{"compound": "C12H12N2Te2", "space_group": "P-1", "system": "+2.4% uniaxial strain along [001]", "method": "HSE06+D3(BJ)", "calculated Eg [eV]": 2.11}
{"compound": "MgCo4Zn3", "space_group": "P4/mmm", "method": "DFT-r2SCAN", "volumetric mass density [g/cc]": 7.535, "mean nearest-neighbor separation [angstrom]": 2.542, "lattice parameter a [angstrom]": 3.595, "c-axis lattice parameter [angstrom]": 7.781, "⟨dNN⟩ (Co site, 12-fold coordination) [angstrom]": 2.613}
{"compound": "monoclinic Cu2SiS3", "space_group": "Cc", "system": "+5.4% shear strain between [100] and [010]", "method": "DD-RSH-CAM", "calculated smallest direct gap [eV]": 2.988, "experiment": "unstrained Cu2SiS3 (Cc): band gap 2.56 eV (powder)"}
{"compound": "Mn₂RhSe₄", "space_group": "#12", "system": "spins up-up-down", "method": "WC", "net magnetic moment μ [μ_B/atom]": 0.24}
{"compound": "V₄NbGa₃", "space_group": "#139", "method": "DFT-PBEsol", "electronic DOS in a window of about ±0.2 eV centered on the Fermi energy [states/eV per atom]": 1.287}
{"compound": "Y₂ScInP₄", "space_group": "#119", "method": "GAM", "electronic DOS in a window of about ±0.2 eV centered on the Fermi energy [states/eV per atom]": 0.079}
{"compound": "ScWCo", "space_group": "#74", "method": "MACE-MPA-0 (machine-learned potential)", "remark": "without LO-TO splitting", "highest phonon wavenumber at q = 0 (without LO–TO splitting) [cm-1]": 216}
{"compound": "PdIn", "space_group": "#221", "system": "+1.2% biaxial strain in the (110) plane", "method": "GAM", "electronic DOS in a window of about ±0.2 eV centered on the Fermi energy [states/eV per atom]": 0.346, "average vF [10⁵ m/s]": 10.17, "energy difference ΔE with respect to the unstrained lattice [meV per atom]": 2.924, "half-trace of the in-plane stress tensor (compression negative) [GPa]": 2.337}
{"compound": "SrMnF₆", "space_group": "#149", "method": "DFT-PBEsol", "speed of sound (shear waves, polycrystal) [km s⁻¹]": 1.923, "ΘD (elastic) [K]": 259.5}
{"compound": "Cs₂NiF₄", "space_group": "#139", "method": "WC", "net magnetic moment μ [μ_B/atom]": 0.00}
{"compound": "Ga₄B₂N₄AsP", "space_group": "#8", "method": "DFT-r2SCAN", "cell volume per atom [Å³ per atom]": 11.9}
{"compound": "GeGaPSe", "space_group": "#156", "method": "BLYP+D3", "lowest zone-centre optic mode frequency (negative when imaginary) [cm-1]": 63.30}